Calculated properties

Calculations on Ba2RuCdO6 (Fm-3m) with MACE-MPA-0 (machine-learned potential) yield a volume per atom of 15 Å³ per atom.

Calculations on C28H12F4N4O2S2 (P-1) (at 2 GPa) with rVV10 yield a volume per atom of 10 Å³ per atom. Experiment gives C28H12F4N4O2S2 (P-1) at ambient pressure a volume of 11.58 Å³/atom (298 K, diffraction).